We ran DFT-r2SCAN on PrRuGe (space group P4/nmm) and found that its density is 8.07 g/cm³, its energy above competing phases is -30 meV/atom and its states at Fermi level is 0.74 per eV per atom.
We ran DFT-HSE06 on TlPb2BrCl6 (space group P21/c) and found that its calculated least direct gap is 2.87 eV.
We ran r²SCAN+rVV10 on the silver tantalum selenide Ag3TaSe4 (space group P-43m) and found that its density is 5.85 g/cm³, its energy above competing phases is 11 meV/atom and its cohesive energy is 4.01 eV/atom.
We ran DD-r²SCANH on SiS2 (space group Pmna) and found that its excess of the least direct gap over the band gap by DD-r2SCANH is 0.10 eV.
We ran DFT-r2SCAN on hexagonal VSi2 and found that its volume is 12.5 Å³ per atom. Experiment gives VSi2 (P6222) a volume of 12.82 Å³/atom (diffraction).
When the (10-10) surface of BaIr (space group P63/mmc) is calculated with DFT-PBE, the surface energy is 0.55 J/m².
When the thallium actinium iodide TlAcI (space group P-3m1) is calculated with vdW-DF-cx, the net moment is 0.00 μB per atom.
When K2ZrTeO6 (space group R3) is calculated with DFT-r2SCAN, the density is 4.15 g/cm³ and the cohesive energy is 4.88 eV/atom.
When the (0001) surface plane of rubidium sodium thorium phosphide RbNa3Th2P4 (space group P-3m1) is calculated with r²SCAN+rVV10, the surface energy is 0.14 J/m².
We ran r²SCAN+rVV10 on the Cs-Pd-Bi compound CsPd3Bi2 (space group I4mm) and found that its calculated band gap is 0.00 eV.
When α-CuGaO2 is calculated with DFT-r2SCAN, the density is 6.30 g/cm³, the energy above competing phases is -16 meV/atom and the cohesive energy is 4.61 eV/atom. In the lab, it shows a density of 6.034 g/cm³ (X-ray).
We ran our DFT code (PBEsol) on SiO2: α-quartz with 2 N, 1 P and 1 H added, and 1 O and 1 Si removed, in charge state +1, structure 6e049b and found that its energy from the start is -2.51 eV.
We ran r²SCAN with spin-orbit coupling on the tungsten oxide WO3 (space group P6_3cm) and found that its overall share of the conduction edge's spins on one axis in r2SCAN is 50 % and its valley splitting of the valence edge in r2SCAN is 0.000 meV.
We ran Quantum ESPRESSO (PBE) on a 10 µm thick, 5×10¹⁶ cm⁻³ doped wurtzite BN drift region and found that its breakdown voltage is 1460 V, its field at which electrons ionise 10⁴ times per cm is 8.73 MV/cm and its holes' ionisation threshold is 7.11 eV.
When Ca2(PF6)2ClF (space group P-1) is calculated with DFT-r2SCAN, the volume is 13.2 Å³ per atom.
We ran DFT-HSE06 on orthorhombic GeS and found that its calculated least direct gap is 1.70 eV. In the lab, GeS (Pnma) shows a smallest direct gap of 1.59 eV (single crystal, 295 K, photoreflectance).
When the thorium tin chloride ThSnCl6 (space group P-6) is calculated with r²SCAN+rVV10, the volume is 25.7 Å³ per atom.
When LiBa2MgSi2 (space group P-4m2) is calculated with DFT-PBE, the net moment is 0.00 μB per atom.
When TiC metal gate on 2.9 nm of HfO2 over a 0.4 nm SiO2 interfacial layer (3 N introduced into the oxygen plane, 4 Ga into the contact plane, 3 B into the second plane) is calculated with PBEsol interface line-up with HSE06 oxide band edges, the effective work function is 4.61 eV.
When WSe2 grown at 1000 °C (anion share 0.1) with As at a doping level of 10^18 cm⁻³ is calculated with VASP (PBEsol with hybrid band edges) (remark: in holes, at the solubility limit), the log10 of the doping limit per cm³ is 18.43.
When the (0001) surface plane of europium thorium nitride EuThN2 (space group R-3m) is calculated with DFT-r2SCAN, the barrier to splitting adsorbed H2 in r2SCAN is 0.13 eV, the barrier to splitting gaseous H2 in r2SCAN is 0.03 eV, the energy of H2's fragments side by side in r2SCAN is -1.49 eV, the transition-state energy for splitting H2 in r2SCAN is -0.09 eV and the adsorption energy of whole H2 in r2SCAN is -0.22 eV.
When 21 µm of 3C-C, doped to 2e15 cm⁻³ is calculated with DFT-PBEsol, the energy above the binaries is 0.0 meV per atom.
We ran r²SCAN+rVV10 on the (101) surface plane of Cs2PdI2Cl4 (space group I4/mmm) (same facet, different termination) (remark: may be polar) and found that its surface energy is 0.29 J/m².
We ran DFT-r2SCAN on TiGeAs (space group P4/nmm) and found that its energy of formation is -0.58 eV per atom.